nitrous oxide [Pnma] was studied in rVV10 (remark: without LO-TO splitting), where its top zone-centre optical mode equals 2228 cm-1.

Within PET-OMat-S (machine-learned potential), As2CaCu2 [P-3m1] (using the CaMn2As2 cell parameters) (remark: without LO-TO splitting) is found to have a top zone-centre optical mode of 206 cm-1.

Al2HfN [Immm] was studied in DFT-PBEsol (remark: without LO-TO splitting), where its top zone-centre optical mode equals 468 cm-1.

AuGeInO4 [I-4] (using the AgInGeO4 cell parameters) was studied in DFT-PBEsol (remark: without LO-TO splitting), where its top zone-centre optical mode equals 747 cm-1.

Mo2NbSi6 [C222] (-2% (001) biaxial strain) was studied in DFT-PBEsol (remark: without LO-TO splitting), where its top zone-centre optical mode equals 426 cm-1.

Within PET-OMAD-S (machine-learned potential), AgS2SeSrY [Cmcm] (remark: without LO-TO splitting) is found to have a top zone-centre optical mode of 273 cm-1.

Within DFT-PBEsol, Cl5Fr2NbSe [I4mm] (under uniaxial strain of +3% in the [001] direction, other dimensions fixed) (remark: without LO-TO splitting) is found to have a top zone-centre optical mode of 332 cm-1.

When CuO2Sr (Cmcm) at ambient pressure is measured, the highest zone-centre phonon is 580 cm⁻¹ (single crystal, polarized far-infrared reflectivity fit). Within DFT-r2SCAN, orthorhombic CuO2Sr (at p = 7.5 GPa) (remark: without LO-TO splitting) is found to have a top zone-centre optical mode of 605 cm-1.

Within DFT-PBEsol, CsF6GeLi [P312] (biaxially strained by +3% in the (0001) plane, cell otherwise fixed) (remark: without LO-TO splitting) is found to have a top zone-centre optical mode of 574 cm-1.

Within HSEsol, Ga3NPSb [P3m1] (remark: without LO-TO splitting) is found to have a top zone-centre optical mode of 600 cm-1.

Fe6ZnGe [P4/mmm] was studied in DFT-PBEsol (remark: without LO-TO splitting), where its top zone-centre optical mode equals 305 cm-1.

PtV6W [I4/mmm] was studied in DFT-HSE06 (remark: without LO-TO splitting), where its top zone-centre optical mode equals 341 cm-1.

Within DFT (LDA), AgHSe [Aem2] (+3% (100) biaxial strain) (remark: without LO-TO splitting) is found to have a top zone-centre optical mode of 2026 cm-1.

Rb2PbZnF6 [Fm-3m] (at 5 GPa) was studied in DFT-PBEsol (remark: without LO-TO splitting), where its top zone-centre optical mode equals 533 cm-1.

H5NCl2 [Imm2] (at 2 GPa) was studied in r2SCAN+D3(BJ) (remark: without LO-TO splitting), where its top zone-centre optical mode equals 3286 cm-1.

Within DFT-PBEsol, INaO6Pt [P312] (remark: without LO-TO splitting) is found to have a top zone-centre optical mode of 651 cm-1.

Within DFT-r2SCAN, GeTi [P4/mmm] (remark: without LO-TO splitting) is found to have a top zone-centre optical mode of 285 cm-1.

Within DFT-r2SCAN, Cd3Cl2Te2 [I2_13] (using the Hg3Te2Cl2 cell parameters) (remark: without LO-TO splitting) is found to have a top zone-centre optical mode of 192 cm-1.

As2B5N2P [Cm] was studied in DFT-r2SCAN (remark: without LO-TO splitting), where its top zone-centre optical mode equals 919 cm-1.

Within DFT-HSE06, IrNb5 [Cmmm] (using the V5Ir cell parameters) (remark: without LO-TO splitting) is found to have a top zone-centre optical mode of 367 cm-1.

aluminum sulfide [C2/m] (-2% (001) biaxial strain) was studied in MACE-MPA-0+D3(BJ) (machine-learned potential) (remark: without LO-TO splitting), where its top zone-centre optical mode equals 546 cm-1.

Within PET-OMat-S (machine-learned potential), MgNZr2 [R3m] (remark: without LO-TO splitting) is found to have a top zone-centre optical mode of 505 cm-1.

BaBiO6P [P312] was studied in DFT-r2SCAN (remark: without LO-TO splitting), where its top zone-centre optical mode equals 713 cm-1.

Within DFT-PBEsol, CoPdSc2 [P4/mmm] (remark: doubtful; without LO-TO splitting) is found to have a top zone-centre optical mode of 302 cm-1.

GaInK2O4 [P2/m] was studied in r2SCAN+D3(BJ)-ATM (remark: without LO-TO splitting), where its top zone-centre optical mode equals 549 cm-1.

Within DFT-PBEsol, CdO2S2Sr2Zn [Cm] (remark: without LO-TO splitting) is found to have a top zone-centre optical mode of 518 cm-1.

Cd2PdPtH8 [C2/m] was studied in PET-MAD-S 1.6 (machine-learned potential) (remark: without LO-TO splitting), where its top zone-centre optical mode equals 2145 cm-1.

Pd2Ta [Immm] (ε_[001] = -1.5%, uniaxial) was studied in DFT-r2SCAN (remark: without LO-TO splitting), where its top zone-centre optical mode equals 212 cm-1.

Within PET-OMAD-S (machine-learned potential), Co2IrSi3 [P4/mmm] (remark: without LO-TO splitting) is found to have a top zone-centre optical mode of 408 cm-1.

Within DFT-PBEsol, BaLa3Pd [Pm-3m] (remark: without LO-TO splitting) is found to have a top zone-centre optical mode of 143 cm-1.

In3Al2GaSb6 [P31m] (+1.5% biaxial strain in the (0001) plane) was studied in DFT-PBEsol (remark: without LO-TO splitting), where its top zone-centre optical mode equals 291 cm-1.

Within DFT-HSE06, Al2NbPt [P4/mmm] (ε_[001] = +1.5%, uniaxial) (remark: without LO-TO splitting) is found to have a top zone-centre optical mode of 343 cm-1.